First-principles data

Crystal	Symmetry	Case	Functional	Calculated Eg (direct) [eV]	experiment
Al2GaN2P	P2_1, no. 4	-	HSE06@PBE	3.604	-
MoSeTe3W	P3m1, no. 156	-3% equibiaxial strain in (0001), other strain components zero	DFT (LDA)	0.973	-
LaGa3B4O12	R32	on the lattice of LaSc3B4O12	DFT-HSE06	5.093	-
Pb3SeTe2	I4/mmm, no. 139	-	DFT (LDA)	0.353	-
ordered Sn0.5Si0.5O2	Cmmm, no. 65	+4.5% shear deformation between [001] and [010]	DFT-PBEsol	2.047	-
MoS2Se2W	Cm, no. 8	-	DFT-PBE	1.372	MoS2Se2W (alloy, P63/mmc): optical gap = 1.74 eV (nanostructure, UV-Vis absorbance)
GeO4Ti	F-43m, no. 216	-1.5% equibiaxial strain in (001)	B3LYP	6.319	-
lithium niobite (LiNbO2)	-	-2% equibiaxial strain in (11-20)	LDA (VWN)	1.459	-